Computed values

We ran PET-OMat-S (machine-learned potential) on BeCu2SiTe4 (I-4) and found that its volume is 25.4 Å³/atom. We ran HSE06 on Ag5F4Br (I4/m) and found that its volume is 17.2 Å³/atom. We ran r2SCAN on CuBiS2 (Pnma) (-1.6% uniaxial strain along [001]) and found that its volume is 21.9 Å³/atom. Measurements on unstrained CuBiS2 (Pnma) find a volume of 21.81 Å³/atom (diffraction). When Na3InI2Cl4 (P-1) (ε_biax = +3% in the (001) plane) is calculated with r2SCAN, the volume is 30.6 Å³/atom. When MgYScPt2 (I-4m2) (ε_biax = +0.5% in the (001) plane) is calculated with TM, the volume is 20.6 Å³/atom. We ran LDA on HfZr3CN3 (Pm-3m) and found that its volume is 11.7 Å³/atom. We ran PBEsol on BaSr2CaS4 (Cmmm) and found that its volume is 26.7 Å³/atom. We ran PBEsol on GaBAs2 (R3m) and found that its volume is 18.0 Å³/atom. When BaNbNO2 (P4mm) is calculated with HSE06, the volume is 14.6 Å³/atom. We ran PBEsol on Ru and found that its volume is 13.3 Å³/atom. Measurements on it find a volume of 13.57 Å³/atom (diffraction). We ran PBEsol on NaAlSe2 (C2) and found that its volume is 36.7 Å³/atom. In experiments on NaAlSe2 (C2/c), the volume is 24.88 Å³/atom (diffraction). When Mn2AgAl3 (P4/mmm) is calculated with r2SCAN (remark: doubtful), the volume is 14.3 Å³/atom. We ran PBEsol on BaHBrCl (Pm) (ε_biax = -0.5% in the (001) plane) (remark: doubtful: the cell may not be fully relaxed) and found that its volume is 25.8 Å³/atom. When CdS (P63mc) (at 3 GPa) is calculated with r2SCAN, the volume is 24.3 Å³/atom. In experiments on CdS (F-43m) at ambient pressure, the volume is 24.81 Å³/atom (diffraction). We ran AM05 on KTl2InF4 (Pm) and found that its volume is 21.9 Å³/atom. When SrMg2H6 (P4/mmm) (at a pressure of 12 GPa) is calculated with MACE-MPA-0 (machine-learned potential), the volume is 10.5 Å³/atom. When 3R-GaSe is calculated with HSE06+D3, the volume is 25.1 Å³/atom. When GaSe (P63/mmc) is measured, the volume is 24.13 Å³/atom (diffraction). We ran SG4 on MgMoPd6 (P4/mmm) and found that its volume is 14.7 Å³/atom. When CaInAlF6 (P312) is calculated with r2SCAN+rVV10, the volume is 16.4 Å³/atom. We ran PBEsol on Al2In2P3As (P3m1) and found that its volume is 23.4 Å³/atom. We ran PET-OMat-S (machine-learned potential) on SrMgAuSi2 (F222) and found that its volume is 20.7 Å³/atom. We ran HSE06+D3(BJ) on PdNb2S4Se2 (C2/m) and found that its volume is 18.7 Å³/atom. When BaAgGe3 (I4mm) is calculated with HSE12, the volume is 22.9 Å³/atom. We ran r2SCAN+rVV10 on SnGeO3 (R3) and found that its volume is 14.9 Å³/atom.